Simulation summary

zinc-blende GaAs [F-43m] | DFT (PBEsol) | V/N: 23.0 A^3/atom [observed: volume 22.59 Å³/atom (diffraction)]
ordered Hf₀.₇₅Zr₀.₂₅O₂ [#25], Ta(Hf) (site 2 of 2), substitution level 1/6 | DFT (PBE) | net μ_spin per cell: 0.986 Bohr magnetons | largest atomic spin magnetic moment: 0.660 Bohr magnetons
MoPt2-type VNi₂, (001) facet, d_slab = 11.1 Å | DFT (PBEsol) (remark: doubtful: it includes the strain energy of another functional's geometry) | specific surface energy: 3.12 J/m2
ordered In₀.₅Ga₀.₅S₀.₂₅Se₀.₇₅ [#156], Cl(S), substitution level 1/4 | PET-OMat-S+D3(BJ) (machine-learned potential) | substitution energy E_sub: 0.16 eV
WMo₂Si₆ [#21], (001) facet, d_slab = 6.6 Å | DFT (PBEsol) | computed band gap: 0.00 eV
Ta5NbC3 [Cm] | MACE-MPA-0 (machine-learned potential) | G_VRH: 113.1 GPa | polycrystalline Young's modulus (Hill): 299.7 GPa | Γ-point frequency of the computational cell's topmost phonon branch: 627.1 cm-1 | VRH Poisson's ratio: 0.325 | longitudinal wave velocity of the polycrystalline aggregate: 5.651 km s⁻¹ | transverse elastic wave velocity in the polycrystal: 2.875 km s⁻¹
La, (0001)-oriented slab, thickness of about 9 Å, with substitution of the outermost La by Y | WC | density of states within about 0.2 eV of the Fermi energy: 2.191 states/eV per atom
Ag2Se [Cmcm], (100) surface, 9.2 Å film | DFT (PBEsol) | mean distance to the closest neighbouring atom: 2.532 Å | height difference between the highest and lowest nuclei in the film: 7.813 Å | separation of the closest pair of atoms: 2.485 Å
CoNiPd₂Si₈ [#47] | LAK | computed band gap: 0.00 eV
MgSi2 [R-3m] | WC | computed band gap: 0.00 eV
ordered SnS₁.₂₅Se₀.₇₅ [#156] | r²SCAN+rVV10 | reciprocal of the direction-averaged inverse hole effective mass: 0.756 m_0
LiAg₃ [#194], Cu(Li), with 25% copper | AM05 (remark: doubtful) | density of states within about 0.4 eV of the Fermi energy: 0.288 states/eV per atom
Hf3ZrSe8 [P2/m], sheet, 2 layers | PBE+D3(BJ) | cleavage energy Ecl: 0.46 J/m2
TiIrO₄ [#65], Rh(Ir), substitution level 1/4 | DFT (PBEsol) | density of states within about 0.4 eV of the Fermi energy: 0.362 states/eV per atom
YRu₂Si₂ [#139], (100) facet, d_slab = 4.1 Å | DFT (PBE) | work function: 4.34 eV
ThWB4 [Cmmm] | r²SCAN+SOC | computed band gap: 0.00 eV
MgZr2O5 [Cmcm], (001) surface, 5.2 Å film | rigid-ion Morse (force field) | specific surface energy: 2.56 J/m2
K₄HfCS₆ [#44] | SevenNet-l3i5 (machine-learned potential) | ΔEf: -0.98 eV per atom
millerite (NiS), (112̄0) facet, d_slab = 18.8 Å | DFT (r2SCAN) | specific surface energy: 0.67 J/m2
CdAs [#61], (001) facet, d_slab = 8.0 Å | hybrid DFT (HSE06) | computed band gap: 1.46 eV
LiCaSn [P-6m2], Cd substituting for Li (3-fold site), 1 in 12 | DFT (r2SCAN) (remark: doubtful) | density of states within about 0.4 eV of the Fermi energy: 0.307 states/eV per atom
NiPd₃Ge₂Si₂ [#6] | RPBE | V/N: 15.6 A^3/atom
PdPb₂ [#140] | PET-OMat-S (machine-learned potential) | V/N: 24.5 A^3/atom [observed: volume 22.95 Å³/atom (diffraction)]
ordered SbGaSe₂Te₀.₅S₀.₅ [#6] | r²SCAN+rVV10 (remark: doubtful: it includes the strain energy of another functional's geometry) | formation energy referenced to the Pm phases of SbGaSe₂Te and SbGaSe₂S: 17.42 meV atom⁻¹
Pb₆S₅Se [#12], (100) facet, d_slab = 19.2 Å | DFT (PBE) | specific surface energy: 0.38 J/m2
Mn2GaAl2Ge [P4mm] | DFT-LDA | density of states within about 0.4 eV of the Fermi energy: 0.445 states/eV per atom | DOS spin polarization near EF: -10.60 % | largest atomic spin magnetic moment: 2.224 Bohr magnetons
CdGeN2 [P3m1], (11-20) surface, 8.2 Å film | WC (remark: doubtful: it includes the strain energy of another functional's geometry) | specific surface energy: 0.77 J/m2
PtNiGe2 [Pmc21], (010) surface, 17.9 Å film | DFT (PBEsol) | mean distance to the closest neighbouring atom: 2.392 Å | height difference between the highest and lowest nuclei in the film: 16.45 Å | separation of the closest pair of atoms: 2.362 Å
Sn₃Se₄S₂, two-dimensional crystal | r²SCAN+D3(BJ) | computed band gap: 1.36 eV
SrMg₂FeH₈ [#164], (101̄0) facet, d_slab = 11.7 Å | hybrid DFT (HSE06) (remark: doubtful) | electron affinity: 1.67 eV
ordered Al₀.₇₅Ga₀.₂₅P₀.₅As₀.₅ [#6] | PET-OMAD-S (machine-learned potential) | V/N: 21.6 A^3/atom
tetragonal FeTe, two-dimensional crystal, layer count 3 | PBE+D3(BJ) | density of states within about 0.2 eV of the Fermi energy: 0.620 states/eV per atom | DOS spin polarization near EF: 19.32 % | largest atomic spin magnetic moment: 2.046 Bohr magnetons